hybrid DFT (HSE06) predicts that trigonal GeMgN2 in P3m1, No. 156 (+1.6% biaxial strain in the (0001) plane, other dimensions held) has a computed band gap of 1.22 eV. Measurements on GeMgN2 (Pna21) find a band gap of 4.28 eV (film, optical transmittance). DFT (LDA) gives trigonal GaGeHSr in P3m1, No. 156 (+1% biaxial strain in the (0001) plane) an energy relative to the unstrained cell of 1.865 meV/atom and a mean in-plane stress, positive in tension of 1.605 GPa. DFT (LDA) predicts that cassiterite (O2Sn) (started as rutile) has a computed band gap of 0.85 eV. When it is measured, the band gap is 3.47 eV (298 K). rev-vdW-DF2 predicts that graphite (C) in P63/mmc, No. 194 (-0.5% biaxial strain in the (0001) plane) has an elastic constant C44 of 2.40 GPa, an energy relative to the unstrained cell of 2.033 meV/atom, a mean in-plane stress, positive in tension of -6.421 GPa and a Poisson's ratio (Hill average) of 0.218. As measured, unstrained C (graphite, P63/mmc) has a C44 of 4 GPa (velocity of sound) and a Poisson's ratio of 0.31 (polycrystal, 298 K, isotropic graphite, extrapolated to zero porosity). DFT-PBEsol predicts that NaCl-type CaSe (at 6 GPa) has an elastic constant C44 of 27.81 GPa, a Poisson's ratio (Hill average) of 0.264, a longitudinal speed of sound in a polycrystal of 5.554 km/s, a transverse speed of sound in a polycrystal of 3.144 km/s and an elastic Debye temperature of 366.4 K. DFT-PBEsol gives rhombohedral MoNTi in R3m, No. 160 a lowest optical phonon at the zone centre (negative if imaginary) of 202.6 cm⁻¹. SevenNet-0 (machine-learned potential) predicts that cubic B6La in Pm-3m, No. 221 (+2% uniaxial strain along [001]) has an energy relative to the unstrained cell of 3.565 meV/atom and a uniaxial stress, positive in tension of 5.573 GPa. DFT-PBE predicts that trigonal MgSe2TeZn2 in P3m1, No. 156 (on the lattice of CdZn2Se2Te) has a hole mass (harmonic mean over directions) of 0.248 m_e. GW (G0W0@PBEsol) gives zinc-blende AlAs in F-43m, No. 216 (-3.6% uniaxial strain along [110]) a computed smallest direct gap of 2.719 eV. When unstrained AlAs (zincblende, F-43m) is measured, the smallest direct gap is 2.95 eV (300 K). PET-OMAD-S (machine-learned potential) predicts that scheelite-type MoO4Pb has a shear modulus (Hill average) of 24.62 GPa, a Young's modulus (Hill average) of 66.10 GPa, an elastic constant C11 of 107.1 GPa, an elastic constant C12 of 67.07 GPa, an elastic constant C13 of 50.11 GPa and an elastic constant C33 of 88.76 GPa. As measured, it has a shear modulus of 24 GPa, a Young's modulus of 66 GPa, a C11 of 109 GPa (ultrasound velocities), a C12 of 61.9 GPa (single crystal), a C13 of 50.7 GPa (single crystal, 293 K) and a C33 of 95 GPa (wulfenite, single crystal, 298 K). DFT (r2SCAN) predicts that hexagonal Lu in P63/mmc, No. 194 (+2% uniaxial strain along [0001]) has a resistivity times mean free path, ρλ (in the basal plane) of 15.94 10⁻¹⁶ Ω m², a resistivity times mean free path, ρλ (along c) of 5.787 10⁻¹⁶ Ω m², an energy relative to the unstrained cell of 2.941 meV/atom and a uniaxial stress, positive in tension of 1.604 GPa. PET-OMAD-S (machine-learned potential) gives WP in P-6m2 a bulk modulus of 244 GPa. DFT-PBEsol predicts that NbVC2 in P3m1 (on the lattice of NbSiC2) has a mean distance to the nearest neighbour of 1.964 Å and a mean distance from the V site to its 4 nearest neighbours of 1.943 Å. SCC-DFTB (tight binding) gives hcp Ag in P63/mmc, No. 194 (+3% uniaxial strain along [1-100], other dimensions held) (remark: without LO-TO splitting) a top optical phonon of 103 cm-1. DFT-PBEsol predicts that rock-salt NTi in Fm-3m, No. 225 (-2% uniaxial strain along [111]) has a resistivity from phonons at 300 K (in the basal plane) of 13.86 μΩ cm, a resistivity from phonons at 300 K (along c) of 13.03 μΩ cm, an electron-phonon coupling constant λ of 0.656 and an electrons' mean free path at 300 K of 4.530 nm. Experiment gives unstrained NTi (Fm-3m) a resistivity of 25 μΩ cm (bulk). Experiment gives unstrained NTi (NaCl type, Fm-3m) a resistivity of 22 μΩ cm. PET-OMAD-S (machine-learned potential) predicts that tetragonal CaCo2Ge2 in I4/mmm, No. 139 has a volume of 15.6 Å³/atom.